First-principles data

| Formula | Symmetry | Case | observed | Theory | Remark | Result |
|---|---|---|---|---|---|---|
| Al$_{4}$Ba | I4/mmm, no. 139 | - | - | r2SCAN+D3(BJ) | - | DOS within ~0.2 eV of E$_{F}$ 0.244 states/eV per atom |
| BaSrZnAs2 | P3m1 | - | - | DFT-PBEsol | doubtful | DOS within ~0.2 eV of E$_{F}$ 0.172 states/eV per atom |
| PtNiGeSi | Pm | +2.4% biaxial strain in the (001) plane | - | AM05 | - | DOS within ~0.2 eV of E$_{F}$ 0.337 states/eV per atom |
| GeNa$_{2}$O$_{4}$Pb | P$\bar{3}$m1, no. 164 | pressurized to 4 GPa | - | DFT-PBE | - | DOS within ~0.2 eV of E$_{F}$ 0.572 states/eV per atom |
| PPbSeY | P4/mmm, no. 123 | - | - | DFT-PBE | - | DOS within ~0.2 eV of E$_{F}$ 0.040 states/eV per atom; isotropic shear modulus μ (Hill approximation) 38.81 GPa; VRH-averaged elastic modulus E 97.25 GPa; c$_{11}$ 123.7 GPa; c$_{12}$ 61.42 GPa; c$_{13}$ 18.22 GPa |
| BaFe2PAs | I4mm | +2.4% uniaxial strain along [110] | - | LAK | - | DOS within ~0.2 eV of E$_{F}$ 0.555 states/eV per atom |
| FeMnNi$_{6}$ | P4/mmm, no. 123 | - | - | PW91 | - | DOS within ~0.2 eV of E$_{F}$ 0.718 states/eV per atom; spin polarisation near the Fermi level -39.88 %; largest local spin magnetic moment μ$_{spin}$ 3.318 Bohr magnetons |
| Rh$_{4}$ScY$_{3}$ | Im$\bar{3}$m, no. 229 | - | - | DFT-PBE | - | DOS within ~0.2 eV of E$_{F}$ 0.470 states/eV per atom; isotropic shear modulus μ (Hill approximation) 34.16 GPa; VRH-averaged elastic modulus E 93.25 GPa; c$_{11}$ 150.9 GPa; c$_{12}$ 97.18 GPa; c$_{44}$ 40.12 GPa |
| N$_{3}$RuWZr | P$\bar{6}$, no. 174 | at the lattice parameters of TaZrRuN$_{3}$ | - | DFT-PBE | - | DOS within ~0.2 eV of E$_{F}$ 0.734 states/eV per atom |
| AgIn | P$\bar{6}$m2, no. 187 | - | - | DFT-PBE | - | DOS within ~0.2 eV of E$_{F}$ 0.283 states/eV per atom; mean magnitude of the group velocity on the Fermi surface 11.37 10⁵ m/s |
| fcc Co | - | - | Young's modulus = 199.7 GPa (β (fcc), 298 K), C11 = 225 GPa (298 K); Co (P63/mmc): shear modulus = 76.532 GPa | DFT-r2SCAN | - | DOS within ~0.2 eV of E$_{F}$ 0.645 states/eV per atom; mean magnitude of the group velocity on the Fermi surface 5.397 10⁵ m/s; spin polarisation near the Fermi level -60.73 %; isotropic shear modulus μ (Hill approximation) 105.2 GPa; VRH-averaged elastic modulus E 270.6 GPa; c$_{11}$ 283.0 GPa |
| GaAlNSb | R3m | - | - | r2SCAN+rVV10 | - | DOS within ~0.2 eV of E$_{F}$ 0.233 states/eV per atom |